DFT results

LuTaO4 [C2/m] by r2SCAN => average volume per atom 14.7 Å^3/atom; vs expt.: LuTaO4 (P2/c): volume = 11.92 Å³/atom (diffraction)
Ga6As5Sb [P3m1, trigonal] by WC => calculated electronic gap between occupied and empty levels 0.000 eV
V7Ir [I4/mmm, tetragonal], titanium incorporated on the vanadium sublattice (Ti_V) (site 2 of 3), 1 in 28 by MACE-MPA-0 (machine-learned potential) => substitution energy 0.33 eV
In3Al4AsSb6 [R3m, rhombohedral], neutral antimony interstitial (Sb_i), 42-atom cell by r2SCAN+D3(BJ) => calculated electronic gap between occupied and empty levels 0.000 eV